BeHg₆Te₇ (No. 146) by r2SCANh+SOC (remark: doubtful: the k-mesh, or the interpolation on it, may be too coarse) → theoretical largest gap near EF 0.348 eV, theoretical E_LUMO − E_HOMO 0.348 eV
In2ZnN (Cmcm) by r2SCAN → cell volume per atom 17 Å³ per atom
PdAu₂Cu₄Sn₅ (No. 156), neutral palladium-on-tin antisite (Pd_Sn) (site 5 of 5), 36-atom supercell, referenced to the pure elements by PET-MAD-S 1.6 (machine-learned potential) → energy of formation 0.4 eV
A15 V₃Co, zinc-for-vanadium substitution (Zn_V), site fraction 1/24 by r2SCAN → substitutional energy 0.8 eV
SrVZnF₆ (No. 149), neutral vanadium self-interstitial, 27-atom supercell, referenced to the pure elements by BLYP (remark: doubtful: it includes the strain energy of another functional's geometry) → energy of formation 2.6 eV
M-type YTaO₄, manganese-for-tantalum substitution (Mn_Ta), site fraction 1/4 by MS1 → theoretical largest gap near EF 1.885 eV, theoretical E_LUMO − E_HOMO 1.885 eV [observed: undoped YTaO4 (C2/c): band gap 5.0 eV (transmittance)]
Mg3Hf2TaN6 (C2/m), (100) surface, 13.3 Å film by PET-MAD-S 1.6 (machine-learned potential) → surface formation energy 1.4 J m⁻²
Mo₄SeS₂Te₅ (No. 8) by r2SCAN+rVV10 (remark: doubtful) → electron effective mass 0.72 mₑ
CoPt4 (R-3m), (10-11) surface, 7.1 Å film by PET-OMat-S (machine-learned potential) → surface formation energy 2.2 J m⁻²
(100) SrB₂C₂ surface (No. 127), t_film = 5.4 Å by PBEsol → theoretical Eg 1.4 eV
Ca₄Sn₂N, (001)-cut slab, roughly 7 angstroms thick, using the ordered phase's crystallographic axes, outermost calcium atoms replaced by magnesium by r2SCAN → theoretical Eg 0.0 eV
Ta₂MoCo₉ (No. 164), neutral vacancy on the tantalum sublattice (V_Ta), supercell of 36 atoms by HSE06 → electronic DOS in a window of about ±0.4 eV centered on the Fermi energy 0.351 states/eV per atom